Computed values

According to r2SCAN, Ru₂ZrGa (#123) has an energy of formation of -0.60 eV/atom.
According to r2SCAN, CaY (#166) has an energy of formation of 0.04 eV/atom.
At the r2SCAN level, Ti4Mo3 (Cm) shows an energy of formation of -0.07 eV/atom.
At the r2SCAN level, Lu₂GeO₅ (#14) shows an energy of formation of -3.14 eV/atom.
According to r2SCAN, AuRhF5 (C2/c) has an energy of formation of -1.38 eV/atom.
According to r2SCAN, Lu2Co17 (P63/mmc) has an energy of formation of -0.08 eV/atom.
According to r2SCAN, AuHf₃N₂ (#194) has an energy of formation of -1.39 eV/atom.
At the r2SCAN level, Fe₅Pd₅Pt₂ (#12) shows an energy of formation of -0.15 eV/atom.
At the r2SCAN level, SrPtAl (Pnma) shows an energy of formation of -0.89 eV/atom.
At the r2SCAN level, beta-CaCu shows an energy of formation of -0.11 eV/atom.
At the r2SCAN+rVV10 level, CsPbCdCl₅ (#15) shows an energy of formation of -1.62 eV/atom.
At the r2SCAN level, Zr₄TiCo (#124) shows an energy of formation of 0.00 eV/atom.
According to r2SCAN, Zr₂CTe (#160) has an energy of formation of -1.03 eV/atom.
According to r2SCAN, ScNbIr₂Sb₂ (#31) has an energy of formation of -0.92 eV/atom.
At the r2SCAN+rVV10 level, K3Er3ZrS8 (R-3m) shows an energy of formation of -2.13 eV/atom.
At the r2SCAN level, K3Tl3RuO8 (C2/m) shows an energy of formation of -1.19 eV/atom.
According to r2SCAN, SrAgAuGa₂ (#44) has an energy of formation of -0.49 eV/atom.
According to r2SCAN+rVV10, RbNaSc₂Cl₈ (#148) has an energy of formation of -2.33 eV/atom.
According to r2SCAN, MgRuCuGa (#47) has an energy of formation of -0.22 eV/atom.
At the r2SCAN+rVV10 level, Cs₂MoO₂S₂ (#14) shows an energy of formation of -1.76 eV/atom.
At the r2SCAN level, SrCaAuN (#63) shows an energy of formation of -0.87 eV/atom.
According to r2SCAN, Pu₂MnH₆ (#225) has an energy of formation of -0.46 eV/atom.
At the r2SCAN level, nickel monoboride (NiB) (#141) shows an energy of formation of -0.23 eV/atom. In the lab, NiB (Cmcm) shows a formation enthalpy of -46 kJ/mol, or -0.2384 eV/atom (quoted from thermochemical reference data).
According to r2SCAN, AuGaS₂ (#122) has an energy of formation of -0.44 eV/atom.